1. KInS$_{2}$ (No. 166): PET-OMat-S (machine-learned potential) mean atomic volume 25 Å³ per atom; vs experiment: KInS2 (C2/c): volume 27.91 Å³/atom (diffraction)
2. Y$_{2}$Sc$_{5}$N$_{7}$ (No. 166), neutral scandium vacancy (V$_\text{Sc}$) (site 3 of 3), periodic cell with 42 atoms: PBE (remark: doubtful: the moment doesn't fit the electron count, so bands are partly filled on this k-mesh) calculated width of the largest electronic gap close to E$_{F}$ 0.314 eV, calculated energy gap between occupied and unoccupied states 0.000 eV
3. V$_{3}$MoO$_{6}$ (No. 146): PBEsol formation energy per atom -2.2 eV per atom
4. MnCo$_{3}$ (No. 47), (110) surface, 6.1-Å-thick slab: PBE (remark: doubtful) near-Fermi-level density of states (DOS, window half-width ≈ 0.2 eV) 1.211 states/eV per atom